Calculated properties

At the HSE06, with the vacuum from r2SCAN+rVV10 level, the (001) surface of YGeCl5 (P21/m) shows a HSE06 ionisation potential (IP) of 6.90 eV and an electron affinity (EA) from the HSE06 hybrid functional of 1.93 eV.

At the HSE06, with the vacuum from r2SCAN+rVV10 level, AlIn₂AsSe₃(010) surface (Cm, monoclinic) shows a HSE06 ionisation potential (IP) of 5.80 eV and a HSE06 electron affinity of the most stable surface of 4.30 eV.

At the HSE06, with the vacuum from r2SCAN level, the (010) surface of Al2CO (Pmc21) shows a HSE06 ionisation potential (IP) of 4.57 eV and an electron affinity (EA) from the HSE06 hybrid functional of 0.99 eV.

According to HSE06, with the vacuum from r2SCAN+rVV10, SnCd₂S₄(001) surface (I4̄, tetragonal) has a HSE06 ionisation potential (IP) of 6.46 eV and a HSE06 electron affinity of the most stable surface of 4.00 eV.

According to HSE06, with the vacuum from r2SCAN+rVV10, InZnIO₆(110) surface (P4₂nm, tetragonal) (against: water) has a HSE06 ionisation potential (IP) of 9.41 eV and an electron affinity (EA) from the HSE06 hybrid functional of 6.96 eV.

At the HSE06, with the vacuum from r2SCAN+rVV10 level, Cr₂BiAgO₈(112) surface (I4̄, tetragonal) shows a HSE06 ionisation potential (IP) of 7.88 eV and a HSE06 electron affinity of the most stable surface of 5.37 eV.

At the HSE06, with the vacuum from r2SCAN+rVV10 level, ZnHgGeS₄(001) surface (I4̄, tetragonal) shows a HSE06 ionisation potential (IP) of 6.66 eV and a HSE06 electron affinity of the most stable surface of 4.17 eV.

At the HSE06, with the vacuum from r2SCAN+rVV10 level, AlTlSe₂(110) surface (I4/mcm, tetragonal) shows a HSE06 ionisation potential (IP) of 4.56 eV and a HSE06 electron affinity of the most stable surface of 3.70 eV.

At the HSE06, with the vacuum from r2SCAN+rVV10 level, SiPS(001) surface (Pnna, orthorhombic) (against: water) shows a HSE06 ionisation potential (IP) of 6.24 eV and an electron affinity (EA) from the HSE06 hybrid functional of 3.56 eV.

At the HSE06, with the vacuum from r2SCAN+rVV10 level, Pb₂OS(001) surface (P4/nmm, tetragonal) shows a HSE06 ionisation potential (IP) of 4.68 eV and a HSE06 electron affinity of the most stable surface of 2.66 eV.

According to HSE06, with the vacuum from r2SCAN+rVV10, wurtzite zinc telluride(101̄0) surface has a HSE06 ionisation potential (IP) of 5.58 eV and a HSE06 electron affinity of the most stable surface of 3.13 eV. In experiments on ZnTe (F-43m), the ionisation energy is 5.79 eV and the electron affinity is 3.53 eV.

According to HSE06, with the vacuum from r2SCAN+rVV10, the (110) surface of CrUO5(SO4) (P-1) has a HSE06 ionisation potential (IP) of 9.41 eV and a HSE06 electron affinity of the most stable surface of 6.09 eV.

According to HSE06, with the vacuum from r2SCAN+rVV10, the (0001) surface plane of BiCl₃ (bismuth(III) chloride) (P3̄, trigonal) has a HSE06 ionisation potential (IP) of 7.97 eV and a HSE06 electron affinity of the most stable surface of 3.30 eV.

At the HSE06, with the vacuum from r2SCAN+rVV10 level, chalcopyrite copper thiogallate(110) surface shows a HSE06 ionisation potential (IP) of 6.00 eV and a HSE06 electron affinity of the most stable surface of 3.79 eV.

According to HSE06, with the vacuum from r2SCAN+rVV10, SnHfO₄(010) surface (Cmmm, orthorhombic) has a HSE06 ionisation potential (IP) of 8.68 eV and an electron affinity (EA) from the HSE06 hybrid functional of 4.51 eV.

At the HSE06, with the vacuum from r2SCAN+rVV10 level, ZnPb₂TeO₆(110) surface (Fm3̄m, cubic) shows a HSE06 ionisation potential (IP) of 7.25 eV and an electron affinity (EA) from the HSE06 hybrid functional of 4.35 eV.

At the HSE06, with the vacuum from r2SCAN+rVV10 level, In₂Ba₃O₅Cl₂(001) surface (I4/mmm, tetragonal) shows a HSE06 ionisation potential (IP) of 6.14 eV and a HSE06 electron affinity of the most stable surface of 3.13 eV.

At the HSE06, with the vacuum from r2SCAN+rVV10 level, MgNaAs(001) surface (P4/nmm, tetragonal) shows a HSE06 ionisation potential (IP) of 3.26 eV and an electron affinity (EA) from the HSE06 hybrid functional of 1.43 eV.

According to HSE06, with the vacuum from r2SCAN+rVV10, 2H-silver cobaltite(101̄0) surface has a HSE06 ionisation potential (IP) of 6.45 eV and a HSE06 electron affinity of the most stable surface of 3.69 eV.

At the HSE06, with the vacuum from r2SCAN+rVV10 level, zinc blende aluminum monophosphide(110) surface shows a HSE06 ionisation potential (IP) of 6.20 eV and an electron affinity (EA) from the HSE06 hybrid functional of 3.92 eV.

According to HSE06, with the vacuum from r2SCAN+rVV10, the (10-1) surface of TlBiP2S6 (P21) has a HSE06 ionisation potential (IP) of 6.28 eV and a HSE06 electron affinity of the most stable surface of 3.60 eV.

At the HSE06, with the vacuum from r2SCAN+rVV10 level, the (100) surface plane of GeO (germanous oxide) (Pnma, orthorhombic) (against: water) shows a HSE06 ionisation potential (IP) of 5.17 eV and an electron affinity (EA) from the HSE06 hybrid functional of 3.25 eV.

At the HSE06, with the vacuum from r2SCAN+rVV10 level, the (100) surface of ZnW2O2S5 (C2) (against: water) shows a HSE06 ionisation potential (IP) of 7.52 eV and an electron affinity (EA) from the HSE06 hybrid functional of 5.31 eV.

At the HSE06, with the vacuum from r2SCAN+rVV10 level, TlBO₃(101̄4) surface (R3̄c, rhombohedral) shows a HSE06 ionisation potential (IP) of 7.91 eV and a HSE06 electron affinity of the most stable surface of 5.60 eV.

According to HSE06, with the vacuum from r2SCAN+rVV10, the (10-11) surface of PbSi2O6 (P-31m) has a HSE06 ionisation potential (IP) of 9.06 eV and an electron affinity (EA) from the HSE06 hybrid functional of 6.32 eV.

According to HSE06, with the vacuum from r2SCAN+rVV10, BeTl₂Se₂(010) surface (Ibam, orthorhombic) has a HSE06 ionisation potential (IP) of 4.22 eV and a HSE06 electron affinity of the most stable surface of 2.91 eV.

At the HSE06, with the vacuum from r2SCAN+rVV10 level, CdSb₂O₄(100) surface (C2/m, monoclinic) shows a HSE06 ionisation potential (IP) of 5.36 eV and an electron affinity (EA) from the HSE06 hybrid functional of 1.97 eV.

According to HSE06, with the vacuum from r2SCAN, NiSrF₆(112̄0) surface (R3̄m, rhombohedral) (against: water) has a HSE06 ionisation potential (IP) of 10.95 eV and an electron affinity (EA) from the HSE06 hybrid functional of 7.01 eV.

At the HSE06, with the vacuum from r2SCAN+rVV10 level, the (010) surface of CuSe3Br (Pmna) shows a HSE06 ionisation potential (IP) of 5.94 eV and a HSE06 electron affinity of the most stable surface of 4.08 eV.

According to HSE06, with the vacuum from r2SCAN, the (100) surface of CaYAlO4 (I4mm) (against: InP) has a HSE06 ionisation potential (IP) of 5.72 eV and an electron affinity (EA) from the HSE06 hybrid functional of 0.57 eV.

According to HSE06, with the vacuum from r2SCAN+rVV10, tetragonal bismuth(III) oxyiodide(001) surface (P4/nmm, tetragonal) (against: InP) has a HSE06 ionisation potential (IP) of 6.95 eV and an electron affinity (EA) from the HSE06 hybrid functional of 4.62 eV.

According to HSE06, with the vacuum from r2SCAN+rVV10, SrPbB₂O₆(101̄4) surface (R3̄, rhombohedral) has a HSE06 ionisation potential (IP) of 7.53 eV and an electron affinity (EA) from the HSE06 hybrid functional of 3.87 eV.